[PET-OMat-S (machine-learned potential)] SnSSe, 2D sheet: lowest optical phonon at the zone centre (negative if imaginary) = -94.06 cm⁻¹
[r²SCAN0] Cu3TaAs2I2 [Cmm2], at 1.5 GPa: theoretical band gap = 1.80 eV
[revPBE] RbBi2 [Fd-3m], -1% biaxial strain in the (001) plane: theoretical band gap = 0.00 eV [measured: unstrained RbBi2 (Fd-3m): band gap = 0 eV (a metal, no gap)]
[PBE] TaNb4C5 [R-3m], +4.5% biaxial strain in the (0001) plane, other dimensions held (remark: doubtful: the k-mesh, or the interpolation on it, may be too coarse): density of states within about 0.2 eV of the Fermi level = 0.439 states/eV per atom
[PBE] HfTiZr2Se8 [I-42m] (remark: doubtful: the gap is so narrow that the bands may be inverted): hole mass (harmonic mean over directions) = 0.367 m_e
[PBEsol] LiAlBiNbO6 [Pm] (remark: doubtful): mean electron effective mass = 1.47 electron masses
[Vashishta (force field)] SiO2 [Ima2], pressurized to 16 GPa: volume = 9.9 Å³ per atom [measured: SiO2 (P3221) at ambient pressure: volume = 12.58 Å³/atom (298 K, diffraction)]
[MACE-MPA-0 (machine-learned potential)] NiFe [Fmmm]: volume = 11.5 Å³ per atom [measured: NiFe (P4/mmm): volume = 11.49 Å³/atom (diffraction)]
[EAM (force field)] Pt3Ni3Al2 [Pmmm], +2.4% (001) biaxial strain: volume = 13.6 Å³ per atom
[PBEsol] Ba4BiAsSb2O12 [I4/mmm], +1% uniaxial strain along [001]: density of states within about 0.4 eV of the Fermi level = 0.073 states/eV per atom, energy relative to the unstrained cell = 0.749 meV/atom, uniaxial stress, positive in tension = 1.802 GPa
[PBEsol] InBP2 [R3m]: lattice constant a = 3.626 Å, lattice constant c = 18.79 Å, density = 4.367 g/cm³, mean distance to the nearest neighbour = 2.117 Å, shortest distance from B to its first shell of neighbours = 1.933 Å, longest distance from B to its first shell of neighbours = 2.174 Å
[MACE-MPA-0 (machine-learned potential)] Tl2TeI6 [Fm-3m]: lowest optical phonon at the zone centre (negative if imaginary) = -36.35 cm⁻¹
[SevenNet-l3i5 (machine-learned potential)] matlockite-type BaFCl [P4/nmm]: volume = 24.3 Å³ per atom [measured: volume = 23.25 Å³/atom (diffraction)]
[r2SCAN] HfTi5N6 [P-6m2], lattice parameters set to HfZr5N6 values: mean distance to the nearest neighbour = 2.281 Å, mean distance from the Ti site to its 6 nearest neighbours = 2.285 Å
[PBE0] rock-salt NaCl [Fm-3m]: theoretical band gap = 7.08 eV [measured: band gap = 8.6 eV (298 K)]
[PBE] Co2PdNi4 [R-3m]: spin polarisation near the Fermi level = -74.81 %, largest spin moment on one atom = 1.800 μB
[PBEsol] KScAg4O4 [I-4m2], pressurized to 5 GPa (remark: doubtful): hole mass (harmonic mean over directions) = 1.640 m_e
[TPSS] Cu2CoSn [Fm-3m], at 8 GPa: density of states within about 0.2 eV of the Fermi level = 0.670 states/eV per atom, mean Fermi velocity = 4.239 10⁵ m/s, spin polarisation near the Fermi level = -38.88 %, largest spin moment on one atom = 0.912 μB
[r2SCAN] TiNbRu2 [Fm-3m]: lowest optical phonon at the zone centre (negative if imaginary) = 181.5 cm⁻¹
[r2SCAN] HfSi4C5 [P3m1]: theoretical smallest direct gap = 1.480 eV
[PET-MAD-S 1.6+D3(BJ) (machine-learned potential)] AlSb [F-43m], -3.6% biaxial strain in the (001) plane: energy relative to the unstrained cell = 17.89 meV/atom, mean in-plane stress, positive in tension = -2.935 GPa
[PBE] Ti2NbAlC2 [P3m1], pressurized to 12 GPa: density of states within about 0.4 eV of the Fermi level = 0.313 states/eV per atom
[PBE] Ni9Ga3C [P4/mmm], -1.5% (001) biaxial strain: strain normal to the (001) plane = 1.979 %
[PBEsol] MgZn2Se3 [Immm] (remark: doubtful): density of states within about 0.2 eV of the Fermi level = 0.106 states/eV per atom